Computed values

crystal	symmetry	case	method	remark	result	measured
tetragonal ZrSiSe4	I41/amd, No. 141	-	DFT-PBEsol	-	electron effective mass m* 0.23 m_e	-
Sc3Ga2N5	I-4m2	-2.4% biaxial strain in the (001) plane	PET-MAD-S 1.6+D3(BJ) (machine-learned potential)	-	elastic strain energy 9.149 meV/atom; half-trace of the in-plane stress tensor (compression negative) -4.853 GPa	-
trigonal RhFeBaO6	P312, No. 149	under 4.5 GPa	BLYP	doubtful	DOS within ~0.2 eV of E_F 0.253 states/eV per atom; electron spin polarization in an energy window around E_F 45.99 %; max. atomic spin moment m_s 1.904 μ_B	-
orthorhombic ordered NbAl0.5Ga0.5	F222, No. 22	-	DFT-PBEsol	-	volume per atom 16.4 Å³ per atom	-
stannite ZnCu2SiS4	-	-	DFT-r2SCAN	-	computed band-gap energy 1.68 eV	ZnCu2SiS4 (orthorhombic, wurtzite-derived, Pmn21): band gap = 2.94 eV
rutile-type RuO2	-	-	DFT-HSE06	-	volume per atom 10.2 Å³ per atom	volume = 10.46 Å³/atom (diffraction)
monoclinic C4H7BrINTe2	Cc, No. 9	under 9 GPa	DFT-HSE06	-	first-shell I bond distance (max.) 2.990 Å; volume strain ε_V -34.69 %	-
Ti3Fe4Ga	P4/mmm	-	SCAN	-	power reflection coefficient at 589 nm 55.22 %; n(589 nm) 5.138; extinction coefficient κ (λ = 589 nm) 2.866; n(193 nm) 1.097; extinction coefficient κ (λ = 193 nm) 2.474	-